DFT results

SmScAs [P4/nmm]
functional: PBE
remark: 4f moments left out
magnetization M: 0.00 μ_B/atom

NaAgBr2 [R-3m]
functional: HSE06
calculated VBM–CBM gap: 3.52 eV

monoclinic ordered LiSr0.5Ca0.5F3 [No. 11]
functional: r2SCAN
ΔEf: -3.77 eV per atom

orthorhombic Mg5Ni2O8 [No. 71]
functional: r2SCAN
maximum local magnetic moment: 1.65 μ_B
saturation magnetization: 0.00 T
energy change from FM to the most stable non-FM ordering: -6 meV per magnetic atom

trigonal Bi2HgTe4 [No. 164]
functional: r²SCAN+rVV10
ΔEf: -0.21 eV per atom

Rb2MoF6 [P-3m1]
functional: r²SCAN+U
mass density: 4.23 g/cm3
signed distance to the hull of all other phases (positive above): -47 meV/atom

orthorhombic sodium zinc phosphate [No. 63]
functional: PBEsol
volume: 11.7 A^3/atom
measured: NaZnPO4 (P21/c): volume 12.75 Å³/atom (diffraction)

rhombohedral hexaiododisilane [No. 148]
functional: rev-vdW-DF2
mass density: 4.17 g/cm3
signed distance to the hull of all other phases (positive above): -17 meV/atom

hexagonal LiMo3Te3 [No. 176]
functional: r2SCAN
mass density: 6.08 g/cm3
signed distance to the hull of all other phases (positive above): 14 meV/atom
cohesion energy: 4.04 eV per atom

Rh2FeSb [I4/mmm]
functional: r2SCAN
mass density: 10.71 g/cm3
signed distance to the hull of all other phases (positive above): 115 meV/atom
cohesion energy: 4.79 eV per atom
total density of states (TDOS) at EF: 0.49 per eV per atom

SrBiSb [P21/m]
functional: r2SCAN
mass density: 6.92 g/cm3
cohesion energy: 2.97 eV per atom
total density of states (TDOS) at EF: 0.14 per eV per atom

TmPtSn [P-62m]
functional: r2SCAN
ΔEf: -1.19 eV per atom